compound & space group & theory & result & experimental value \\
\hline
EuCu₂SiS₄ & I4̄2m & HSE06 hybrid DFT & calculated band gap 2.20 eV & EuCu2SiS4 (P3121): band gap = 2.36 eV \\
VW₂Mo₂ & C2/m & r2SCAN meta-GGA & reflectance at 450 nm 56 %; reflectance at 550 nm 56 %; reflectance at 633 nm 58 %; reflectance at 650 nm 59 % & - \\
PtIn₃ & Pnma & r2SCAN meta-GGA & unscreened Drude plasma energy 5.09 eV; lowest unscreened intraband plasma energy over electric-field directions 4.46 eV; lowest plasmon energy 12.23 eV; −Re(ε)/Im(ε) at a wavelength of 633 nm 0.47; fraction of incident sunlight absorbed by an opaque specimen 29 %; VLT (10 nm film) 15 % & - \\
AgBCl4 & P-42c & r2SCAN+rVV10 shifted to the HSE06 gap & real part of the refractive index at 589 nm with the electric field perpendicular to c 1.73; refractive index nc at 589 nm 1.74 & - \\